Calculated properties

Compound	Symmetry	System	Method	Result	experiment
wurtzite ZnS	-	-	r2SCAN meta-GGA	volume per atom 20 Å3/atom	volume = 19.81 Å³/atom (diffraction)
Ba3BPO3	P63/mmc, #194	-	DFT (PBEsol)	volume per atom 22 Å3/atom	volume = 22.13 Å³/atom (diffraction)
fcc Pt	-	+1% uniaxial strain along [111]	DFT (PBEsol)	density of states N(E) averaged over approximately EF ± 0.2 eV 1.790 states/eV per atom; average band velocity magnitude at EF 4.293 10⁵ m/s; free-carrier plasma energy averaged over all directions 8.925 eV; basal-plane Drude plasma energy ħω_p 9.036 eV; ωp ∥ c 8.701 eV; ρ × λ (directional average) 3.450 10⁻¹⁶ Ω m²	unstrained Pt (Fm-3m): plasma energy = 5.15 eV (Drude fit by eye to infrared optical constants), plasma energy = 6.6 eV (300 K, infrared Drude fit); unstrained Pt (fcc, Fm-3m): plasma energy = 5.15 eV (optical)
calcium niobium oxide (Ca2Nb2O7)	C2/m, #12	-	DFT (PBEsol)	volume per atom 16 Å3/atom	Ca2Nb2O7 (Pna21): volume = 12.73 Å³/atom (293 K, diffraction)